Q: What does r²SCAN+rVV10 give for Bi2O2SeCl in P4/nmm?
A: The crystal density is 8.08 g/cm^3, the decomposition energy (negative if stable) is 126 meV per atom, the energy of cohesion is 3.56 eV/atom and the density of states at the Fermi level is 0.15 per eV per atom.

Q: What does r²SCANh give for half-Heusler hafnium nickel tin in F$\bar{4}$3m, No. 216?
A: The calculated E$_{gap}$ is 0.77 eV.
In experiments on HfNiSn (F-43m), the band gap is 0.49 eV (roughly, above 200 K, from the activation of conduction, on a single crystal).

Task: estimate the r2SCAN result for Cs$_{2}$Ba$_{4}$Ag$_{2}$Au$_{21}$ in C2/m, No. 12.
Answer: magnetization M 0.00 Bohr magnetons per atom

Task: estimate the r²SCAN+rVV10 result for Sr$_{8}$Pd in Fm$\bar{3}$m, No. 225.
Answer: V/N 50.1 Å3/atom

Task: estimate the r2SCAN result for the (10$\bar{1}$1) C$_{49}$O surface in R3m, No. 160 (remark: may be polar).
Answer: surface formation energy 3.76 J m-2

Task: estimate the r²SCAN+D4 result for LiC$_{6}$H$_{4}$O$_{3}$N·H$_{2}$O in P2$_{1}$/c, No. 14.
Answer: magnetization M 0.00 Bohr magnetons per atom

Q: What does the study of adsorption in HSE06 (starting from r²SCAN's structures) give for the (011) surface of SrCu2O4 in Fmmm?
A: The energy of adsorption of OH from the Heyd–Scuseria–Ernzerhof (HSE06) functional is 2.11 eV.

Q: What does r2SCAN give for Fe10Ga3Sb4 in P63/m?
A: The calculated E$_{gap}$ is 0.00 eV.

Task: estimate the r2SCAN result for Ni$_{7}$Si$_{2}$ in P$\bar{3}$1m, No. 162.
Answer: bulk elastic modulus 237 GPa

Task: estimate the evGW0 from r²SCAN result for Sc$_{3}$AlO$_{6}$ in R$\bar{3}$, No. 148.
Answer: minimum direct band gap (evGW0) 7.78 eV

Task: estimate the r2SCAN result for Mg$_{12}$Ni$_{5}$Ti$_{2}$O$_{21}$ in C2, No. 5.
Answer: calculated E$_{gap}$ 2.62 eV

Q: What does r²SCAN+rVV10 give for Sc2CI in P63/mmc?
A: The magnetization M is 0.00 Bohr magnetons per atom.

Task: estimate the r2SCAN result for the (201) SrMgCdP$_{2}$ surface in P2$_{1}$/m, No. 11.
Answer: surface formation energy 0.57 J m-2

Task: estimate the rev-vdW-DF2 result for aluminum monosulfide (AlS) in R3m, No. 160.
Answer: magnetization M 0.00 Bohr magnetons per atom

Q: What does r2SCAN give for Mg$_{5}$CdS$_{6}$ in C2/m, No. 12?
A: The rigidity modulus is 53 GPa and the Young's modulus is 130 GPa.

Task: estimate the the study of adsorption in BEEF-vdW (on RPBE's structures) result for the (111) IrCu$_{2}$Zn surface in P4/mmm, No. 123.
Answer: BEEF-vdW ensemble uncertainty in the O adsorption energy 0.19 eV, BEEF-vdW ensemble standard deviation of the CO adsorption energy 0.19 eV and BEEF-vdW error estimate for the adsorption energy of O relative to that of CO 0.30 eV

Task: estimate the r2SCAN result for the (100) ZrRu$_{3}$C surface in Pm$\bar{3}$m, No. 221 (remark: on the ZrRu side of (100), with the saddle 0.44 eV below the gas).
Answer: r2SCAN activation energy for N$_{2}$ dissociation from the gas phase 0.00 eV

Q: What does r²SCAN+rVV10 give for Cs2CuVTe4 in Fddd?
A: The V/N is 37.4 Å3/atom.

Task: estimate the r2SCAN result for Pb$_{4}$Mg$_{2}$Nb$_{3}$SbO$_{20}$ in Amm2, No. 38.
Answer: magnetization M 0.00 Bohr magnetons per atom

Task: estimate the r²SCAN+rVV10 result for SrLaMnAlO$_{6}$ in P4/nmm, No. 129.
Answer: bulk elastic modulus 204 GPa

Q: What does r²SCAN+rVV10 give for the (11$\bar{2}$0) CdInSbTe surface in R3m, No. 160?
A: The IP is 5.11 eV.

Task: estimate the r²SCANh result for Y$_{4}$Bi$_{4}$Sn$_{6}$RuWO$_{28}$ in P1, No. 1.
Answer: magnetization M 0.00 Bohr magnetons per atom

Q: What does r²SCAN+rVV10 give for the (01$\bar{1}$3) SrCaN surface in P3m1, No. 156?
A: The surface formation energy is 0.66 J m-2.

Q: What does r2SCAN give for the (111) Ca$_{2}$PtSi$_{3}$ surface in Fmmm, No. 69?
A: The surface formation energy is 1.03 J m-2.

Task: estimate the HSE06 with spin-orbit coupling where it matters, averaged at 300 K, over all directions result for Be3WN4 in P-43m.
Answer: avg. m$_{h}$* at the HSE06 level 0.91 m_e

Q: What does DD-r²SCANH give for coesite (silicon dioxide)?
A: The excess of the smallest direct bandgap over the fundamental bandgap at the DD-r2SCANH level is 0.20 eV.

Q: What does r²SCAN+rVV10 give for Tl$_{2}$Bi$_{2}$SnO$_{6}$ in P$\bar{3}$, No. 147?
A: The magnetization M is 0.00 Bohr magnetons per atom.

Task: estimate the r2SCAN result for the (001) ThFeGe$_{2}$ surface in P2$_{1}$/m, No. 11.
Answer: electron work function 4.47 eV

Task: estimate the r²SCAN+rVV10 result for MgSc$_{2}$ZrTe$_{6}$ in P$\bar{3}$1m, No. 162 (element: Te).
Answer: formation energy of a surface Te vacancy 3.15 eV

Task: estimate the r²SCAN+rVV10 result for Cs2GaTaSe4S in C2.
Answer: bulk elastic modulus 19 GPa

Task: estimate the r²SCAN+rVV10 result for Sr$_{2}$Ca$_{5}$Cd$_{2}$Se$_{3}$S$_{6}$ in P$\bar{3}$m1, No. 164.
Answer: ΔH$_{f}$ -2.05 eV/atom

Task: estimate the r2SCAN result for the (010) Nb$_{3}$V$_{7}$O$_{20}$ surface in Cm, No. 8.
Answer: surface formation energy 0.76 J m-2